Computed values

| Crystal | Space group | Case | Functional | Remark | Result | experiment |
|---|---|---|---|---|---|---|
| orthorhombic Si<sub>2</sub>N<sub>2</sub>O | Cmc2<sub>1</sub> | (010) surface, film 8.3 angstroms in thickness | PBE | - | electron affinity 3.56 eV | - |
| orthorhombic ordered PdGe<sub>0.5</sub>Si<sub>0.5</sub> | Pmc2<sub>1</sub> | (010) surface, film 18.5 angstroms in thickness | PBEsol | - | work function 4.37 eV | - |
| monoclinic Sc<sub>3</sub>YAl<sub>2</sub>N<sub>6</sub> | Cm | C<sub>N</sub> (site 6 of 6), x_C = 8.33% | PBEsol | - | calculated widest gap near the Fermi level 1.597 eV; calculated gap between filled and empty levels 0.135 eV | - |
| rhombohedral Cd<sub>3</sub>GeS<sub>4</sub> | R3m | - | MACE-MPA-0 (machine-learned potential) | - | volume 21.1 Å³/atom | - |
| romarchite (SnO) | - | atomically thin sheet, 2-layer | LDA | - | ionization energy 4.53 eV | SnO (P4/nmm): ionisation energy 4.65 eV (film, p-type, measured in air, photoelectron spectroscopy in air) |
| AgCu3O2 | R-3m | (0001) surface, 9.4 Å film | MACE-MPA-0 (machine-learned potential) | - | surface energy 0.29 J/m2 | - |
| trigonal ordered ZnS<sub>0.875</sub>Se<sub>0.125</sub> | P3m1 | Li<sub>Zn</sub> (site 4 of 8), x_Li = 12.5% | r²SCAN | doubtful: the moment doesn't fit the electron count, so bands are partly filled on this k-mesh | net spin moment of the cell 0.703 μB; largest spin moment on one atom 0.365 μB | - |
| manganochromite (MnCr<sub>2</sub>O<sub>4</sub>) | - | Vac<sub>Mn</sub><sup>×</sup>, 28-atom supercell | r²SCAN | doubtful: the moment doesn't fit the electron count, so bands are partly filled on this k-mesh | net spin moment of the cell 7.198 μB; largest spin moment on one atom 4.385 μB | - |
| wurtzite ZnO | P63mc | - | optB88-vdW | - | volume 12.2 Å³/atom | volume 11.90 Å³/atom (298 K, diffraction) |
| CaS | F-43m | As substituting for S, 1 in 16 | WC | - | calculated widest gap near the Fermi level 2.252 eV; calculated gap between filled and empty levels 0.000 eV | undoped CaS (Fm-3m): band gap 4.4 eV |
| NiAgIn | P3m1 | - | LDA | - | density of states within about 0.2 eV of the Fermi level 0.506 states/eV per atom | - |
| monoclinic Cr<sub>2</sub>F<sub>5</sub> | C2/c | Vac<sub>Cr</sub><sup>×</sup> (6-fold site), 28-atom supercell | PBEsol | - | net spin moment of the cell 22 μB; largest spin moment on one atom 2.458 μB | - |
| 4H-CdI2 | P63mc | sheet, 2 layers | HSE06@PBE | - | calculated smallest direct gap 3.371 eV | CdI2 (P63mc): smallest direct gap 3.8 eV (at an unstated temperature, by optical reflectivity, on a single crystal) |
| GeSi2N4 | P21/m | (010) surface, 5.9 Å film | PET-MAD-S 1.6+D3(BJ) (machine-learned potential) | - | surface energy 2.86 J/m2 | - |
| MgGeN2 | P3m1 | (11-20) surface, 4.8 Å film | HSE06 | - | calculated band gap 1.99 eV | MgGeN2 (Pna21): band gap 4.28 eV (film, optical transmittance) |
| orthorhombic Pt<sub>2</sub>GaSb | Pmn2<sub>1</sub> | - | PBEsol | - | lattice constant a 3.826 Å; lattice constant b 5.998 Å; lattice constant c 6.168 Å; density 13.65 g/cm³; mean distance to the nearest neighbour 2.585 Å; shortest distance between two atoms 2.533 Å | - |
| orthorhombic ordered MoSe<sub>0.5</sub>Te<sub>1.5</sub> | Pmn2<sub>1</sub> | - | vdW-DF-C09 | - | volume 24.0 Å³/atom | - |
| trigonal ordered Cd<sub>0.5</sub>Hg<sub>0.5</sub>S<sub>0.75</sub>Se<sub>0.25</sub> | P3m1 | (11-20) surface, film 6.4 angstroms in thickness | PBEsol | - | calculated smallest direct gap 1.592 eV | - |
| L10 NiCu | P4/mmm | - | PW91 | doubtful | density of states within about 0.2 eV of the Fermi level 1.118 states/eV per atom | - |
| SiGe | Imm2 | neutral Ge-on-Si antisite, 32-atom cell, Ge-rich | PBEsol | - | defect formation energy 0.22 eV | - |
| WCuAl4 | Cmme | Fe substituting for Cu, 1 in 6 | PBEsol | - | substitution energy -0.63 eV | - |
| trigonal Ti<sub>3</sub>CN<sub>2</sub> | P-3m1 | Vac<sub>Ti</sub><sup>×</sup> (next to 3 C and 3 N), 24-atom supercell | PBE | - | density of states within about 0.4 eV of the Fermi level 0.254 states/eV per atom | - |
| rhombohedral ordered Zr<sub>0.5</sub>Ti<sub>0.5</sub>N | R-3m | (10-10) surface, film 4.5 angstroms in thickness | PBE | - | surface energy 2.54 J/m2 | - |
| YInP2 | R-3m | - | PET-OMat-S (machine-learned potential) | - | bulk modulus 77 GPa | - |
| rhombohedral ordered SnSi<sub>1.5</sub>Ge<sub>1.5</sub>C | R3m | - | PBEsol | - | energy of formation 0.47 eV/atom | - |
| trigonal ordered Si<sub>0.5</sub>Ge<sub>0.25</sub>Sn<sub>0.25</sub> | P3m1 | - | HSEsol | - | calculated band gap 0.33 eV | - |
| In<sub>2</sub>BiTe<sub>3</sub> | - | (10-10)-oriented slab, ≈8-Å-thick layer, film plane {211} in the underlying cubic frame | MS2 | - | work function 4.18 eV | - |
| rhombohedral ordered Sc<sub>0.75</sub>In<sub>0.25</sub>N | R-3m | (11-20) surface, film 6.4 angstroms in thickness | PBE | - | electron affinity 2.98 eV | - |
| rhombohedral ordered Ga<sub>0.2</sub>Al<sub>0.8</sub>As<sub>0.6</sub>Sb<sub>0.4</sub> | R3m | - | PBE | - | hole mass (harmonic mean over directions) 0.142 m_e; shear modulus (Hill average) 34.65 GPa; Young's modulus (Hill average) 86.60 GPa; elastic constant C11 109.3 GPa; elastic constant C12 34.13 GPa | - |
| zinc-blende GaSb | F-43m | - | PBE0 | - | calculated band gap 1.50 eV | band gap 0.7 eV (cubic, 300 K) |
| trigonal HfSn<sub>2</sub>S<sub>5</sub>Se | P3m1 | Sn<sub>i</sub><sup>×</sup>, 36-atom supercell | r2SCAN+D3(BJ) | - | largest shift of a host atom 1.334 Å | - |
| monoclinic Ga<sub>2</sub>AlBN<sub>2</sub>P<sub>2</sub> | Pm | - | r²SCAN | - | bulk modulus 141 GPa | - |